Computed values

Measurements on LaCuSi (P63/mmc) find a volume of 21.41 Å³/atom (diffraction). Within PET-OMat-S (machine-learned potential), LaCuSi (P63/mmc, no. 194) is found to have a volume of 21 Å³ per atom.
Within DFT-HSE06, BaLaAgS3 (Cmcm, no. 63) (-3% uniaxial deformation along [001]) is found to have a volume of 26 Å³ per atom.
CsKPdGe2 (P-6m2) (+2% biaxial strain in the (10-10) plane, other dimensions held) was studied in DFT-PBEsol, where its energy relative to the unstrained cell equals 8.557 meV/atom and its mean in-plane stress, positive in tension equals 1.576 GPa.
Within DFT-PBEsol, YHf2 (R-3m) is found to have an elastic constant C13 of 41.29 GPa, an elastic constant C33 of 147.3 GPa, an elastic constant C44 of 36.09 GPa, a Drude plasma energy (mean over directions) of 3.799 eV, a Drude plasma energy (in the basal plane) of 3.955 eV and a resistivity times mean free path, ρλ (mean over directions) of 11.88 10⁻¹⁶ Ω m².
Measurements on BaWO4 (I41/a) find a refractive index of 1.84. scheelite-type BaWO4 (I41/a) was studied in HSE06+BSE, where its binding energy of the lowest direct exciton equals 2.046 eV, its energy of the lowest bright exciton equals 4.549 eV and its refractive index at 589 nm with excitons equals 1.930.
TaVSn2 (I4mm) (at 1 GPa) was studied in DFT-r2SCAN, where its volume equals 21 Å³ per atom.
Within PET-MAD-S 1.6 (machine-learned potential), InGa5As3Sb3 (P3m1, no. 156) is found to have a lowest optical phonon at the zone centre (negative if imaginary) of 32.35 cm⁻¹.
Measurements on Mg0.4Zn0.6O (alloy, wurtzite, P63mc) find an optical gap of 4.35 eV (film, 298 K, approximate, excitonic absorption edge, barrier layers, optical transmittance). Within r2SCAN0, ordered Mg0.4Zn0.6O (Cm, no. 8) is found to have a computed smallest direct gap of 4.403 eV.
ordered BeS0.5Se0.5 (P-4m2, no. 115) (at p = 4 GPa) was studied in PET-OMat-S (machine-learned potential), where its mean lattice thermal conductivity at 300 K equals 101.3 W/(m K), its lattice thermal conductivity across the c axis at 300 K equals 112.4 W/(m K), its lattice thermal conductivity along the c axis at 300 K equals 79.07 W/(m K) and its mean lattice thermal conductivity at 300 K with a single isotope of each element equals 144.0 W/(m K).
In2Ge2ScGaS6 (C2, no. 5) was studied in DFT-HSE06, where its volume equals 22 Å³ per atom.
In experiments on MgS (rock salt, Fm-3m), the static permittivity is 11. Within DFT-r2SCAN, MgS (R3m, no. 160) is found to have a static dielectric constant of 6.
Within PET-OMat-S (machine-learned potential), Cs3Au2I (Immm, no. 71) (-2% uniaxial deformation along [001]) is found to have a volume of 54 Å³ per atom.
Within DFT-PBEsol, MoVCu2Ge4 (P4mm, no. 99) is found to have an elastic constant C33 of 210.5 GPa, an elastic constant C44 of 86.38 GPa, a Poisson's ratio (Hill average) of 0.300, a longitudinal speed of sound in a polycrystal of 5.510 km/s, a transverse speed of sound in a polycrystal of 2.942 km/s and an elastic Debye temperature of 406.2 K.
AlAsSiSe (P3m1, no. 156) (-1% uniaxial deformation along [11-20]) was studied in rVV10, where its volume equals 25 Å³ per atom.
Within DFT-PBEsol, Mn5CoPt2 (I4/mmm) (remark: doubtful) is found to have an energy of mixing from Co3Pt and Mn3Pt in the Pm-3m structure of -54.76 meV/atom, a Poisson's ratio (Hill average) of 0.201, a longitudinal speed of sound in a polycrystal of 5.856 km/s, a transverse speed of sound in a polycrystal of 3.582 km/s and an elastic Debye temperature of 515.6 K.
Within MACE-MPA-0 (machine-learned potential), Hf2TiZrN4 (P2/m) is found to have a bulk modulus of 264 GPa.